LiCuPbN2 (P-4m2), external pressure of 12 GPa | GGA-PBEsol | atomic volume 11.6 Å3/atom
Zn5Se4Te (I-4m2), +2% biaxial strain in the (100) plane | GGA-PBE | atomic volume 25.4 Å3/atom
Cs2FI (R-3m), at 6 GPa | GGA-PBE | atomic volume 32.3 Å3/atom
BaTi2HfO6 (P4/mmm), external pressure of 16 GPa | GGA-PBEsol | atomic volume 10.8 Å3/atom
half-Heusler VNiAs (F-43m) | r²SCAN | atomic volume 14.5 Å3/atom
CaH2O2 (P-3m1) | r²SCAN+D4 | atomic volume 10.6 Å3/atom; vs measured: volume 10.96 Å³/atom (diffraction)
TiMnCuP (I41/amd) | GGA-PBE | atomic volume 13.1 Å3/atom
L12 Fe3Pd | PET-OMat-S (machine-learned potential) | atomic volume 12.9 Å3/atom; vs measured: volume 13.91 Å³/atom (diffraction)
ZrSiC2 (R3m) | PET-OMat-S (machine-learned potential) | atomic volume 13.5 Å3/atom
BaSrNiWO6 (F-43m), uniaxial [001] strain of +1.6% | r²SCAN | atomic volume 12.8 Å3/atom
Ru3Co (Imm2), uniaxial [010] strain of -1.5% | PET-OMat-S (machine-learned potential) | atomic volume 12.9 Å3/atom
In2GaTe3 (Immm) | GGA-PBE | atomic volume 29.3 Å3/atom
Fe6GaBi (P-6m2), spin-unpolarized | GGA-PBEsol | atomic volume 12.0 Å3/atom
Ni3Te2 (P21/m), +1% (001) biaxial strain | PET-MAD-S 1.6 (machine-learned potential) | atomic volume 17.4 Å3/atom; vs measured: unstrained Ni3Te2 (P21/m): volume 17.41 Å³/atom (diffraction)
Cs2PdI6 (I4/mmm) | r²SCAN+rVV10 | atomic volume 40.5 Å3/atom
AgMnO2 (P63/mmc) | r²SCAN | atomic volume 12.4 Å3/atom